Within r²SCAN, Mn3CuAl4 (No. 47) is found to have a maximum local magnetic moment of 3.04 Bohr magnetons, a saturation magnetic polarisation J_s of 0.00 T, a Fermi-level spin polarization magnitude of 0.00 % and an energy of the lowest non-ferromagnetic order relative to the ferromagnetic state of -6 meV per magnetic atom. URhGe (Pnma) was studied in r²SCAN, where its volume equals 19.0 Å³ per atom. Within r²SCAN, the V8N(100) surface (No. 12) is found to have a specific surface energy of 2.95 J/m^2. GdIr (Cmcm) was studied in r²SCAN, where its bulk modulus K equals 107 GPa. Ba15CdHf4Ti12O48 (No. 8) was studied in HSE06, where its calculated band-gap energy equals 4.09 eV. ZrTiS6 (No. 6) was studied in HSE06+D3, where its volume equals 18.6 Å³ per atom. Within r²SCAN, the zinc-blende BePo(331) surface (No. 216) (remark: may be polar) is found to have a specific surface energy of 0.53 J/m^2. Pr2NiRu (No. 11) was studied in r²SCAN (remark: 4f moments left out), where its net magnetization equals 0.00 μB/atom. Within r²SCAN, Pd2Au3In3 (No. 189) (remark: on (11−21)) is found to have a r2SCAN-calculated potential of zero charge (PZC) of -0.08 V and a double-layer capacitance (r2SCAN) of 15.9 μF/cm². CsTbMgTe3 (No. 63) was studied in r2SCAN+rVV10, where its enthalpy of formation equals -1.47 eV per atom. Within HSE06, NaSn2Te3 (No. 62) is found to have a calculated band-gap energy of 0.00 eV. Within LDA, Y2Ge (No. 189) (compare: mixture) is found to have a calculated LDA band gap of 0.00 eV. Within r²SCAN, the (001) surface of Cu2FeGeSe4 (I-42m) is found to have an ionization potential (IP) of 5.15 eV. Ra4Sb4Se11 (No. 58) was studied in r2SCAN+rVV10, where its enthalpy of formation equals -1.19 eV per atom. MnPt7N16 (No. 148) was studied in r²SCAN, where its maximum local magnetic moment equals 2.90 Bohr magnetons, its saturation magnetic polarisation J_s equals 0.00 T and its energy of the lowest non-ferromagnetic order relative to the ferromagnetic state equals -10 meV per magnetic atom. Ba24OsV7O40 (No. 119) was studied in r2SCAN+U, where its volume equals 17.6 Å³ per atom. Zn7Mo6O24 (No. 2) was studied in r2SCAN+U, where its ρ_calc equals 4.61 g/cm³ and its energy relative to the most stable decomposition products equals 65 meV atom⁻¹. BiAsSe3 (No. 160) was studied in r2SCAN+rVV10, where its enthalpy of formation equals -0.23 eV per atom. Within r²SCAN, Ti3C (No. 71) is found to have a volume of 14.6 Å³ per atom. Within r²SCAN, the Zn4Te3S(110) surface (No. 215) is found to have a specific surface energy of 0.31 J/m^2. Ta3Al (No. 63) was studied in r2SCAN+rVV10, where its ρ_calc equals 13.75 g/cm³, its energy relative to the most stable decomposition products equals 39 meV atom⁻¹, its E_coh equals 7.38 eV per atom and its D(E_F) equals 0.40 per eV per atom. Within r2SCAN+U, VP2O7 (No. 43) is found to have a bulk modulus K of 50 GPa. Mg14CdZnO16 (No. 123) was studied in r²SCAN, where its r2SCAN-calculated ε_inf equals 3.22. Within HSE06, K2O2 (Cmce) is found to have a calculated minimum vertical gap between the valence and conduction bands of 4.25 eV. YTa3N6 (No. 26) was studied in r²SCAN, where its shear modulus μ equals 137 GPa and its Young's modulus of elasticity equals 352 GPa. La5AlSi2O13 (No. 6) was studied in r²SCAN, where its bulk modulus K equals 129 GPa. Within r²SCAN, Ba5SrO6 (C2/m) is found to have a volume of 20.6 Å³ per atom. Within r²SCAN, the orthorhombic LaYO3(100) surface (No. 62) is found to have a specific surface energy of 1.11 J/m^2. Within r2SCAN+rVV10, Cu2ZnSiSeS3 (No. 8) is found to have an enthalpy of formation of -0.62 eV per atom. Within GW (G0W0@HSE06), beta-HgS (F-43m) (start: HSE06) is found to have a calculated band-gap energy of 0.48 eV. In experiments on HgS (F-43m), the optical gap is 0.54 eV (film, absorption edge from transmission and reflection). Within r²SCAN, Ta3W13 (No. 221) is found to have a net magnetization of 0.00 μB/atom. Within PBEsol, Sr2Pt4In3 (No. 64) is found to have a ρ_calc of 11.39 g/cm³, an energy relative to the most stable decomposition products of 27 meV atom⁻¹ and a D(E_F) of 0.40 per eV per atom.